| crystal | symmetry | case | experiment | functional | remark | result |
|---|---|---|---|---|---|---|
| Ba2 Ga1 Nb1 O6 | P4/mmm | under uniaxial strain of -0.8% in the [100] direction | - | HSE06 | - | lowest zone-centre optic mode frequency (negative when imaginary) -127.2 cm-1 |
| B2 Pb1 S6 Sr1 | R$\bar{3}$ | - | - | HSE06 | - | calculated direct band gap 1.147 eV |
| LuScSi2 | Amm2 | - | - | r2SCAN | - | transverse wave speed c$_{T}$ in a polycrystalline solid 3.493 km s⁻¹; Debye temperature Θ$_{D}$ from the average sound velocity 431.0 K |
| Na2 Ni1 S2 | Ibam | - | - | PET-OMat-S (machine-learned potential) | not the ground state | lowest zone-centre optic mode frequency (negative when imaginary) 74.75 cm-1 |
| Ba2FeF6 | I4/mmm | - | - | MACE-MPA-0 (machine-learned potential) | doubtful: it relaxed to a cell whose proportions differ from the given one's by over 8% | bulk modulus K 55 GPa |
| C$_{12}$H$_{4}$N$_{2}$Se$_{2}$ | P$\bar{1}$ | - | - | r2SCAN+D3(BJ) | - | calculated VBM–CBM gap 0.5 eV |
| Bi1 S3 Sb3 | R$\bar{3}$m | - | - | optB88-vdW | doubtful: it includes the strain energy of another functional's geometry | E$_{form}$ -0.3 eV/atom |
| Ta5 Ti4 W1 | P4/mmm | under 3 GPa pressure | - | HSE06 | - | volume 17 Å3/atom |
| Ca1 Cd1 | Pnma | in the unit cell of CaZn | - | r2SCAN | - | bulk modulus K 53 GPa |
| Heusler MnNi$_{2}$Sb | Fm$\bar{3}$m | under uniaxial strain of +1% in the [001] direction | unstrained MnNi2Sb (Fm-3m): volume 13.50 Å³/atom (diffraction) | PBEsol | - | volume 13 Å3/atom |
| C$_{10}$H$_{8}$N$_{2}$O$_{2}$S | P$\bar{1}$ | - | a = 4.564, b = 7.049, c = 15.476 Å (single crystal, single-crystal X-ray diffraction, on the paper's own axes) | rVV10 | - | length of lattice vector a 4.545 Å; unit-cell parameter c 15.33 Å; mass density 1.558 g/cm³; avg. NN distance r$_{NN}$ 1.197 Å |
| Cd1 Pd3 | Pm$\bar{3}$m | - | - | WC | - | bulk modulus K 165 GPa |
| antimony pentachloride (SbCl$_{5}$) | P2$_{1}$/c | - | volume 27.27 Å³/atom (diffraction) | rVV10 | - | volume 27 Å3/atom |
| Cs1 Fr1 Na1 Sb1 | P$\bar{3}$m1 | - | - | r2SCAN | - | shear modulus (VRH average) 6.59 GPa; Hill Young's modulus E$_{H}$ 16.48 GPa; elastic stiffness c11 23.12 GPa; elastic stiffness c12 8.39 GPa; elastic stiffness c13 7.60 GPa |
| Cr5 Ir1 | P4/mmm | ε$_{biax}$ = -3% in the (001) plane | - | PBEsol | - | (001) out-of-plane strain 3.711 % |
| Cs2NaVClF5 | I4mm | - | - | PET-OMat-S+D3(BJ) (machine-learned potential) | - | volume 19 Å3/atom |